First-principles data

When W2NiCuAl4 [P4/mmm] (+1.6% biaxial strain in the (001) plane, other dimensions held) is calculated with GGA-PBEsol, the calculated bandgap energy is 0.00 eV.

When In$_{2}$SeS [P$\bar{6}$m2, No. 187] (-1.5% uniaxial strain parallel to [11$\bar{2}$0]) is calculated with GW (G0W0@PBEsol), the calculated bandgap energy is 1.16 eV.

When PtAgNiAl [Pmmm, No. 47] is calculated with GGA-PBEsol, the calculated bandgap energy is 0.00 eV.

We ran GGA-PBEsol on GaTaO$_{4}$ [I4$_{1}$/amd, No. 141] and found that its calculated bandgap energy is 3.74 eV. Experiment gives GaTaO4 (P2/c) a band gap of 4.61 eV (powder, diffuse reflectance).